Simulation summary

CrPd2 [No. 69]; DFT (PBEsol); cell parameter a: 3.818 Å; b-axis lattice constant: 3.822 Å; lattice constant c: 11.35 Å; theoretical density: 10.62 g/cm3; average nearest-neighbour interatomic distance: 2.630 Å
scandium oxide [No. 61], ε_biax = +3.6% in the (100) plane, all other strains zero; DD-r2SCANH; calculated lowest direct bandgap: 6.589 eV [lab value: unstrained Sc2O3 (Ia-3): band gap 5.7 eV]
Cd8Pb [No. 139]; DFT (PBEsol); cell volume per atom: 22.2 Å³/atom
V2Os [No. 164]; SevenNet-l3i5 (machine-learned potential); B0: 228 GPa
Nb2CuAl3 [No. 166]; MACE-MPA-0 (machine-learned potential); Hill-averaged shear modulus GH: 90.12 GPa; E_VRH: 224.0 GPa; elastic constant C11: 270.5 GPa; elastic constant C12: 77.45 GPa; elastic constant C13: 86.75 GPa; elastic constant C33: 263.9 GPa
Hf2ZrCo3 [P4/mmm]; hybrid DFT (HSE06); calculated band-gap energy: 0.00 eV
Co6InSb [No. 123]; DFT (r2SCAN); theoretical density: 9.153 g/cm3; average nearest-neighbour interatomic distance: 2.652 Å; mean bond length between the Co site and its 12 nearest neighbours: 2.665 Å
γ-molybdenum monocarbide, shear strain of +3.6% between the [0001] and [11-20] directions; DFT (r2SCAN); average nearest-neighbour interatomic distance: 2.160 Å; distance from molybdenum to the closest atom in its first coordination shell: 2.160 Å; largest Mo–ligand distance in the first coordination shell: 2.228 Å
gold; WC; elastic constant C44: 43.76 GPa; VRH Poisson's ratio: 0.427; polycrystalline longitudinal sound velocity: 3.258 km/s; shear sound speed (polycrystalline): 1.161 km/s; ΘD (elastic): 151.5 K [lab value: C44 42 GPa (cubic, single crystal, 296.5 K), Poisson's ratio 0.44 (fcc), longitudinal speed of sound 3.24 km/s (polycrystal, 295 K), transverse speed of sound 1.2 km/s (polycrystal, 295 K), Debye temperature 165 K (compiled low-temperature limit)]
PdAu4 [No. 71]; DFT (r2SCAN); formation enthalpy: -0.07 eV/atom
Ru2CoPtNi2 [P4mm], on the lattice of Fe2CoPtNi2; DFT (PBEsol); calculated band-gap energy: 0.00 eV
HfTaW2C4 [C2/m], +0.8% biaxial strain in the (001) plane; DFT (PBEsol); cell volume per atom: 11.0 Å³/atom
YPd4Cu2Ga [No. 166]; vdW-DF3-opt2; electronic DOS in a window of about ±0.2 eV centered on the Fermi energy: 0.443 states/eV per atom
2H-niobium disulfide, ε_biax = +2.25% in the (0001) plane, all other strains zero; r2SCAN+D3(BJ); average nearest-neighbour interatomic distance: 2.490 Å; distance from sulfur to the closest atom in its first coordination shell: 2.490 Å; largest S–ligand distance in the first coordination shell: 2.490 Å
CrNiF6 [No. 148], under biaxial strain of -3% in the (0001) plane; PET-OMat-S (machine-learned potential); cell volume per atom: 12.1 Å³/atom
LiZnSeH [R-3m]; PET-OMat-S (machine-learned potential); formation enthalpy: -0.57 eV/atom
Sr3LaTa2Fe2O12 [No. 1], FM; DFT (r2SCAN); formation enthalpy: -3.00 eV/atom
Zr2O [No. 164]; DFT (r2SCAN); electronic DOS in a window of about ±0.2 eV centered on the Fermi energy: 0.277 states/eV per atom; average Fermi velocity: 5.996 10⁵ m/s
Ca2Ni4AgAs3 [No. 115]; DFT (PBEsol); formation enthalpy: -0.57 eV/atom
La6InSe8 [No. 225]; PET-OMat-S (machine-learned potential); polycrystalline longitudinal sound velocity: 3.905 km/s; shear sound speed (polycrystalline): 2.081 km/s; ΘD (elastic): 222.2 K
Si5C [No. 10], under biaxial strain of -0.75% in the (001) plane; GFN1-xTB (tight binding); electronic DOS in a window of about ±0.4 eV centered on the Fermi energy: 0.172 states/eV per atom; total energy per atom referenced to zero strain: 1.420 meV atom⁻¹; mean in-plane normal stress in the tension-positive convention: -1.643 GPa
Ca2CrSbO6 [No. 12]; DFT (PBEsol) (remark: doubtful); electron effective mass: 0.61 m_e
WSSe [No. 187]; r2SCAN+D3(BJ); calculated band-gap energy: 0.84 eV [lab value: WSSe (P3m1): optical gap 1.84 eV (film, 1 layer, photoluminescence band centre)]
In4AlP2As3 [No. 160]; DFT (r2SCAN); cell volume per atom: 26.2 Å³/atom
Ga4Si2TeSe [No. 82], at 2 GPa; LMBJ; calculated lowest direct bandgap: 1.508 eV
InGaB2P4 [No. 1]; hybrid DFT (HSE06); ΔE vs. Amm2 order: -6.622 meV atom⁻¹
CaTaO2 [No. 12]; hybrid DFT (HSE06); calculated band-gap energy: 0.00 eV
BaYZn2Ga2 [No. 164]; DFT (r2SCAN); formation enthalpy: -0.56 eV/atom
MgNa2SnS4 [No. 82]; DFT (r2SCAN); elastic constant C13: 28.63 GPa; elastic constant C33: 23.72 GPa; elastic constant C44: 17.72 GPa; VRH Poisson's ratio: 0.352; polycrystalline longitudinal sound velocity: 3.960 km/s; shear sound speed (polycrystalline): 1.893 km/s
Ca2ZnO3 [P-3m1]; rMS-RPBEl; cell volume per atom: 12.9 Å³/atom
Ca3V2O6 [R-3c]; DFT (r2SCAN); magnetic moment per atom: 0.36 Bohr magnetons per atom
MoRu4Co3 [No. 35], at 1.5 GPa; DFT (r2SCAN); cell parameter a: 5.322 Å; b-axis lattice constant: 8.304 Å; lattice constant c: 4.602 Å; theoretical density: 11.05 g/cm3; average nearest-neighbour interatomic distance: 2.556 Å; distance from cobalt to the closest atom in its first coordination shell: 2.534 Å